First-principles data

formula; symmetry; system; functional; remark; result; experiment
Mg2HgS2Se; Cm; -; MACE-MPA-0 (machine-learned potential); -; "Hill-averaged shear modulus G_H 16.73 GPa; Young's modulus E in the Hill approximation 45.13 GPa; ν (Hill average) 0.348; longitudinal wave speed c_L in a polycrystal 4.133 km/s; transverse acoustic velocity v_T in polycrystalline form 1.993 km/s; Debye temperature Θ_D from the average sound velocity 225.8 K"; -
rhombohedral PdNiSi4; R-3m; -; MACE-MPA-0 (machine-learned potential); doubtful: it relaxed to a cell whose proportions differ from the given one's by over 8%; bulk elastic modulus 147 GPa; -
CaZn3O4; Amm2; -; WC; -; m_e* 0.24 m₀; -
orthorhombic VWGe4; Pmc21; -; PBEsol; -; V/N 15.2 Å3/atom; -
tetragonal WNi4; I4/m; -; MACE-MPA-0 (machine-learned potential); -; V/N 11.8 Å3/atom; volume = 11.67 Å³/atom (diffraction)
monoclinic ordered In0.5Ga0.5AlO3; Cm; +1.5% biaxial strain in the (100) plane; PBE+D3(BJ); -; calculated electronic band gap 2.71 eV; -
hexagonal LiBeSb; P63/mmc; -; PET-MAD-S 1.6 (machine-learned potential); -; lowest zone-centre optic mode frequency (negative when imaginary) 47.27 1/cm; -
vacancy-ordered double perovskite cesium hafnium iodide; -; -; PBEsol; -; calculated E_g (direct) 2.047 eV; -
orthorhombic TlInSeTe; Ima2; +2% biaxial strain in the (010) plane, other dimensions held; PBE; -; "directionally averaged hole effective mass (harmonic mean) 0.374 m₀; energy difference ΔE with respect to the unstrained lattice 4.300 meV atom⁻¹; avg. in-plane stress (+ = tension) 0.989 GPa"; -
rhombohedral Be3ZnS3Se; R3m; -; PBEsol; without LO-TO splitting; highest-frequency Γ mode without LO–TO splitting 615 1/cm; -
monoclinic Ta2Nb4C3; Cm; -; SevenNet-0 (machine-learned potential); -; "Hill-averaged shear modulus G_H 65.02 GPa; Young's modulus E in the Hill approximation 178.0 GPa; ΔE relative to the C2/m ordered structure (50% unlike pairs) 2.413 meV atom⁻¹"; -
InGaAsSb; Pmm2; -; PBE; -; V/N 29.8 Å3/atom; -